DFT results

Cs2ClBr [P4mm] (under biaxial strain of -0.5% in the (001) plane) was studied in PET-OMAD-S (machine-learned potential), where its mean atomic volume equals 35.5 Å³/atom. Within PBE+U, PbMn2LaO6 [R32] is found to have a mean atomic volume of 12.2 Å³/atom. Ba2H3NS6 [P-62m] was studied in MACE-MPA-0 (machine-learned potential), where its mean atomic volume equals 23.0 Å³/atom. CdHgSSe [P3m1] was studied in PET-OMat-S+D3(BJ) (machine-learned potential), where its mean atomic volume equals 27.3 Å³/atom. NaAlH4 [P42/nmc] was studied in AM05, where its mean atomic volume equals 14.0 Å³/atom. Experiment gives NaAlH4 (I41/a) a volume of 11.92 Å³/atom (diffraction). Within PET-OMAD-S (machine-learned potential), HfTi3N4 [Cmmm] is found to have a mean atomic volume of 9.9 Å³/atom. Al4P3As [Cm] was studied in GFN1-xTB (tight binding), where its mean atomic volume equals 21.4 Å³/atom. D03 W3Ta was studied in DFT-PBE, where its mean atomic volume equals 16.6 Å³/atom. Within PET-OMat-S (machine-learned potential), Gd2CoTiO6 [Fm-3m] is found to have a mean atomic volume of 11.5 Å³/atom. Within DFT (LDA), Nb2SrLi2O7 [I4/mmm] is found to have a mean atomic volume of 11.4 Å³/atom. In experiments on it, the volume is 11.76 Å³/atom (diffraction). Within DFT-PBEsol, YGdN2 [P-6m2] (P = 10 GPa) is found to have a mean atomic volume of 16.0 Å³/atom. TiZr4O10 [Immm] was studied in rigid-ion Morse (force field), where its mean atomic volume equals 10.8 Å³/atom. Within MACE-MPA-0 (machine-learned potential), Ga3In3N4Sb2 [Cm] (under biaxial strain of +1.5% in the (100) plane) is found to have a mean atomic volume of 19.0 Å³/atom. LaY3O6 [R3] (R3 order with 50% unlike pairs) was studied in DFT-PBEsol, where its mean atomic volume equals 14.9 Å³/atom. daubréelite (iron chromium sulfide) (P = 5 GPa) was studied in DFT-PBE, where its mean atomic volume equals 16.4 Å³/atom. Experimentally, FeCr2S4 (Fd-3m) at ambient pressure has a volume of 17.85 Å³/atom (diffraction). Within PET-OMat-S (machine-learned potential), ZnMg2O3 [P3m1] (under biaxial strain of -0.8% in the (0001) plane) is found to have a mean atomic volume of 12.2 Å³/atom. Zn4ZrSrSb4 [P2/m] (under biaxial strain of +1.5% in the (001) plane) was studied in DFT-PBEsol, where its mean atomic volume equals 24.3 Å³/atom. CsPbF3 [I4/mcm] was studied in SevenNet-0 (machine-learned potential), where its mean atomic volume equals 23.1 Å³/atom. In experiments on CsPbF3 (Pm-3m), the volume is 21.77 Å³/atom (diffraction). Within rigid-ion Morse (force field), Ti3SrBa2O9 [Cmmm] ([100] axis strained uniaxially by +1.2%) is found to have a mean atomic volume of 12.6 Å³/atom. LaTiSO6 [P312] was studied in MACE-MPA-0 (machine-learned potential), where its mean atomic volume equals 12.2 Å³/atom. Cu3MoTi2 [P3m1] (P = 15 GPa) was studied in DFT-PBEsol, where its mean atomic volume equals 12.7 Å³/atom. wurtzite indium(III) nitride ([0001] axis strained uniaxially by -1.5%) was studied in PET-OMat-S (machine-learned potential), where its mean atomic volume equals 16.0 Å³/atom. As measured, unstrained InN (P63mc) has a volume of 15.39 Å³/atom (diffraction). Within DFT (LDA), HfIn2CdO6 [P-6m2] is found to have a mean atomic volume of 13.3 Å³/atom. Within DFT-PBE, TiCaO2S [P4/mmm] is found to have a mean atomic volume of 15.0 Å³/atom.